Computed values

Lu2RhCuGe4 (space group Amm2, orthorhombic), -3% uniaxial strain along [010]
functional: DFT (PBEsol)
V/N: 17.5 Å³ per atom

silver orthothiophosphate (Ag3PS4) (space group I-42m, tetragonal), -3% biaxial strain in the (001) plane
functional: r2SCAN meta-GGA
V/N: 21.3 Å³ per atom
lab value: unstrained Ag3PS4 (Pmn21): volume 21.32 Å³/atom (diffraction)

Sc2TiCu (space group P4/mmm, tetragonal)
functional: vdW-DF3-opt2
V/N: 18.3 Å³ per atom

LuPdAl (space group Pnma, orthorhombic), +1.5% uniaxial strain along [001]
functional: r2SCAN meta-GGA
V/N: 18.9 Å³ per atom

TiWCo9Cu (space group R3m, rhombohedral), -0.75% uniaxial strain along [1-100]
functional: PET-OMat-S (machine-learned potential)
V/N: 11.5 Å³ per atom

Na4Ag2I5Cl (space group C2/m, monoclinic)
functional: HSE06 hybrid DFT
V/N: 31.2 Å³ per atom

Hf5CrN6 (space group C2/m, monoclinic)
functional: SevenNet-0 (machine-learned potential)
remark: not the ground state
V/N: 11.3 Å³ per atom

HfMnC (space group P-62m)
functional: TM
V/N: 11.0 Å³ per atom

ordered Cd0.4Hg0.6Te (space group I-4m2, tetragonal)
functional: DFT-LDA
V/N: 33.4 Å³ per atom

Ta2Nb3Ag (space group Cmmm, orthorhombic)
functional: r2SCAN+rVV10
V/N: 17.7 Å³ per atom

Ga5AlN3As3 (space group P3m1, trigonal)
functional: BEEF-vdW
V/N: 17.3 Å³ per atom

H4SnNBr3 (space group R3)
functional: PBEsol+D3(BJ)
remark: doubtful: it relaxed to a cell whose proportions differ from the given one's by over 8%
V/N: 19.9 Å³ per atom

YbFe2Ge2 (space group I4/mmm), no spin
functional: HSE06 hybrid DFT
V/N: 16.2 Å³ per atom

MnGa2 (space group P4/mmm, tetragonal)
functional: optPBE-vdW
V/N: 16.2 Å³ per atom

MgSnC2N4 (space group R-3m, rhombohedral)
functional: PET-OMat-S (machine-learned potential)
V/N: 13.8 Å³ per atom

Ti2Cr2C3N (space group R-3m, rhombohedral)
functional: DFT (PBEsol)
V/N: 8.8 Å³ per atom